Calculated properties

We ran r2SCAN on C15 Al2Ca and found that its shear modulus is 45 GPa and its Young's modulus is 109 GPa. Experimentally, Al2Ca (Fd-3m) has a Young's modulus of 85.5 GPa (nanoindentation).

When tetragonal Mn2GeO6 in P42/mnm, no. 136 is calculated with r2SCAN, the net spin moment is 0.0 Bohr magnetons per atom.

We ran r2SCAN on Ca2La2MgC9 in Pn-3m and found that its mean atomic volume is 15 Å³/atom.

We ran r2SCAN on tetragonal Pt12Th in I4/mmm, no. 139 and found that its formation enthalpy is -0.3 eV atom⁻¹.

When a (001)-oriented surface of monoclinic Ga3Te2S in C2/m, no. 12 is calculated with r2SCAN+rVV10, the ionization energy is 5.3 eV.

When rhombohedral Ti5CN3 in R-3m, no. 166 is calculated with r2SCAN (remark: the magnetic order is undecided), the highest magnetic moment on any atom is 0.11 Bohr magnetons, the μ0M is 0.04 T, the unsigned degree of spin polarisation at EF is 3 % and the energy by which FM order is favored over the best competing order is 2 meV per magnetic atom.

When orthorhombic Al2CoTi2Si in Cmcm, no. 63 is calculated with r2SCAN, the bulk modulus B0 is 148 GPa.

When triclinic Mo6MgCaS8 in P1, no. 1 is calculated with r2SCAN, the shear modulus is 34 GPa and the Young's modulus is 89 GPa.

When hexagonal AgTmSi in P-62m, no. 189 is calculated with r2SCAN (remark: 4f moments left out), the net spin moment is 0.0 Bohr magnetons per atom.

When a (001)-oriented surface of monoclinic Cr5Ge3 in Cc, no. 9 is calculated with r2SCAN, the E_surf is 1.1 J m⁻².

We ran r2SCANh on orthorhombic VBiBa2O6 in Cmc21, no. 36 and found that its calculated direct band gap is 3.95 eV, its density is 5.57 g/cc and its decomposition energy (negative if stable) is 46 meV/atom.

We ran r2SCAN on cubic Zn2Mn6BN in Fm-3m, no. 225 and found that its mean atomic volume is 13 Å³/atom.

We ran HSE06+D3 on orthorhombic CuBTe2 in Pna21, no. 33 and found that its formation enthalpy is 0.1 eV atom⁻¹.

When trigonal Ba7Na2Si2S7 in P31m, no. 157 is calculated with r2SCAN, the calculated bandgap energy is 1.6 eV.

We ran r2SCAN on cubic Laves phase Co2Y (spin-restricted) and found that its formation enthalpy is 0.1 eV atom⁻¹.

We ran r2SCAN+rVV10 on a (001)-oriented surface of tetragonal W3LiSi6 in P4/nmm, no. 129 and found that its vacuum work function is 3.2 eV.